First-principles data

Within DFT (PBEsol), the Y-Au-Al compound Y5Au4Al (space group P4/mmm) is found to have a calculated band-gap energy of 0.0 eV. Within HISS, a (001) slab of Cu-Ga-Al compound Cu7GaAl4 (space group P-1) (12.6 Å thin film) is found to have a calculated band-gap energy of 0.0 eV. Within SCAN, Bi2OSTe (space group I-4m2) (remark: doubtful: the gap is so narrow that the bands may be crossed or inverted) is found to have a calculated band-gap energy of 0.0 eV. Within SCAN+rVV10, the (11-20) Cd3MgSTe3 surface (space group R3m) (11.2 Å thin film) is found to have a calculated band-gap energy of 1.7 eV. A (001) slab of Ta-Al compound Ta2Al (space group I41/amd) (19.4 Å thin film) was studied in rev-vdW-DF2, where its calculated band-gap energy equals 0.0 eV. As measured, bulk Ta2Al (P42/mnm) has a band gap of 0 eV (metallic, no gap). Within r2SCAN+rVV10, a 2D sheet of 2H-tungsten(IV) sulfide (1-layer-thick film) is found to have a calculated band-gap energy of 2.0 eV. Experimentally, WS2 (2H, P63/mmc) has an optical gap of 1.99 eV (monolayer, film, photoluminescence). Within HSE06 hybrid DFT, AsGa5P2Sb2 (space group Imm2) is found to have a calculated band-gap energy of 0.9 eV. Within r2SCAN+rVV10, the (001) surface of MgCdO2 (space group Pmmn) (12.8 Å film) is found to have a calculated band-gap energy of 0.8 eV.